DFT results

tetragonal LaP$_2$O$_4$I (P4/mmm); HSE06; volume per atom 15.4 Å^3/atom
trigonal InNi$_2$CoSb (P3m1); PBEsol; volume per atom 15.1 Å^3/atom
Sr3PdAs4 (Immm); HSE12s; volume per atom 27.2 Å^3/atom
Ge4S2SeTe (Cm), at 0.5 GPa; LDA; volume per atom 21.1 Å^3/atom
tetragonal ZnMgO$_2$ (P4/nmm), at 3 GPa; PBEsol; volume per atom 9.4 Å^3/atom
hexagonal W$_2$N (P6$_3$/mmc), +0.8% biaxial strain in the (0001) plane; PET-OMAD-S (machine-learned potential); volume per atom 12.1 Å^3/atom
hexagonal InY$_2$ (P6$_3$/mmc), -1.2% uniaxial strain along [1-100]; r2SCAN+SOC; volume per atom 28.3 Å^3/atom [experiment: unstrained InY2 (P63/mmc): volume = 28.26 Å³/atom (diffraction)]
tetragonal AuMo$_7$ (P4/mmm); PBEsol; volume per atom 15.6 Å^3/atom